First-principles data

| Formula | Symmetry | Method | Remark | Computed VBM–CBM gap [eV] | experiment |
|---|---|---|---|---|---|
| Zn4Be12PoSe15 | R3m | r2SCANh | - | 3.16 | - |
| Ba4Lu3HO7Br2 | I4mm | HSEsol | - | 5.17 | - |
| Ca2ZrO4 | Pbam | DD-r2SCANH with spin-orbit coupling | - | 6.66 | - |
| FeB-type ThSi | - | r2SCAN+rVV10 | - | 0.00 | - |
| ordered HfTa0.5Nb0.5C2 | R-3m | r2SCAN meta-GGA | - | 0.00 | - |
| LiBiMg4Te3 | R3m | HSE06 hybrid DFT | - | 2.09 | - |
| NbSbO5 | P-1 | HSE06 hybrid DFT | - | 4.12 | - |
| SrLaCuS3 | Pnma | HSE06 hybrid DFT | - | 2.39 | SrLaCuS3 (alloy, Pnma): band gap = 1.86 eV (diffuse reflectance) |
| NbRuAs | F-43m | HSEsol | - | 0.96 | - |
| Si | I-43m | HSE06 hybrid DFT | - | 1.92 | Si (Fd-3m): band gap = 1.1 eV (bulk) |
| Al2Te2Se | Cc | r2SCAN+rVV10 | - | 2.46 | - |
| CsGaAl2As2Te2 | I-4m2 | HSE06+D3 | - | 1.73 | - |
| NdTbGaAlO6 | P-1 | HSE06 hybrid DFT | 4f levels left out | 6.82 | - |
| Pt3Rh4Se13 | P3 | r2SCAN+rVV10 | - | 0.00 | - |
| ordered MoSe0.25S1.75 | P63mc | HSE06 hybrid DFT | - | 1.56 | - |
| PbZrO4 | I41/a | HSE06 hybrid DFT | - | 2.97 | - |